[rVV10] YbTe (Fm-3m): lattice constant a = 6.313 Å; vs measured: a = 6.36 Å
[HSE06+D3] α-CsCl (Pm-3m) (remark: of the electrons alone, at long wavelengths): refractive index = 1.66, birefringence = 0.000; vs measured: refractive index 1.639 (powder, at 589 nm, grain immersion in white light)
[r2SCAN with independent particles and HSE06's gap, where absorption reaches 1 per μm] Ga2Sn2S5 (Pna2_1), on the r2SCAN structure (remark: by direct transitions alone, 0.09 eV above the indirect gap): calculated optical gap = 2.42 eV; vs measured: Ga2Sn2S5 (orthorhombic): band gap 2.02 eV
[B3LYP] alpha-Cr2O3: highest phonon at Γ with LO-TO splitting = 729 cm⁻¹
[optB86b-vdW] CsVO3 (Pbcm): formation energy = -2.52 eV per atom
[MS2] orthorhombic HoCoO3: volume = 10.1 Å³ per atom; vs measured: volume 10.27 Å³/atom (diffraction)
[SCAN] Sc3CrO6 (R-3) (remark: without LO-TO splitting): highest zone-center phonon = 709 cm⁻¹
[rev-vdW-DF2] Y2Mo4O15 (P2_1/c): calculated least direct gap = 3.34 eV
[PBE] CaV2O6 (C2/m) (remark: it relaxed far from the starting structure): volume = 15.7 Å³ per atom
[PBE] NaB15 (Imma): volume = 7.9 Å³ per atom; vs measured: volume 7.92 Å³/atom (diffraction)
[BEEF-vdW] Bi12GeO20 (I23): lattice constant a = 10.392 Å; vs measured: a = 10.146 Å (cubic, 298 K)
[PBEsol] alpha-Al2O3, on the r2SCAN structure (remark: on the structure from r²SCAN): electronic permittivity = 3.27; vs measured: electronic permittivity 3.1 (single crystal, 300 K)